Calculated properties

xenotime-type LuPO$_{4}$ by vdW-DF → mean atomic volume 12.1 Å³ per atom; vs measured: volume 11.44 Å³/atom (298 K, diffraction)
InAgAt$_{4}$ (space group I$\bar{4}$), under biaxial strain of -1.6% in the (001) plane by WC → computed band gap E$_{g}$ 1.15 eV
CdAuRhY (space group Pmmm) by r²SCAN → E$_{f}$ -0.57 eV/atom
In$_{4}$Ni$_{3}$Co (space group Im$\bar{3}$m) by HSE12 (remark: without LO-TO splitting) → highest phonon wavenumber at q = 0 (without LO–TO splitting) 221 1/cm
Ag$_{2}$CaSeTe (space group P3m1) by HSE06 → computed direct band gap 1.230 eV
Co$_{2}$Ru$_{3}$W (space group P$\bar{6}$m2) by HSE06 → magnetization M 1.06 μ_B/atom
SnK$_{2}$H$_{6}$ (space group P$\bar{3}$m1) by PET-OMat-S+D3(BJ) (machine-learned potential) → lowest q = 0 optical phonon frequency ν$_{opt}$ (minus sign if imaginary) 104.3 1/cm
AlLiS$_{2}$ (space group P3m1) by LMBJ → computed band gap E$_{g}$ 3.80 eV
HfScP$_{2}$ (space group P4/mmm) by PBEsol → density of electronic states g(E) within roughly 0.2 eV on either side of the Fermi level 0.327 states/eV per atom, avg. Fermi velocity v$_{F}$ 7.473 10⁵ m/s, modulus of rigidity (Hill average) 80.52 GPa, isotropic Young's modulus in the Voigt–Reuss–Hill (VRH) scheme 200.3 GPa, C$_{11}$ 229.8 GPa, C$_{12}$ 120.2 GPa
BaLuTe2 (space group P4/mmm), on the lattice of BaLaTe2 by LAK → density of electronic states g(E) within roughly 0.2 eV on either side of the Fermi level 0.682 states/eV per atom, avg. Fermi velocity v$_{F}$ 4.899 10⁵ m/s
SnTiZn$_{2}$O$_{6}$ (space group R3), lattice parameters set to Zn$_{2}$TiGeO$_{6}$ values by HSE06 (remark: without LO-TO splitting) → highest phonon wavenumber at q = 0 (without LO–TO splitting) 838 1/cm
CuSiO3 (space group Pmma), -3% uniaxial strain along [010] by PBEsol+DMFT (remark: not the ground state) → highest long-lived on-site d-electron moment in the paramagnetic (PM) phase 0.851 Bohr magnetons, largest instantaneous d-shell magnetic moment 0.934 Bohr magnetons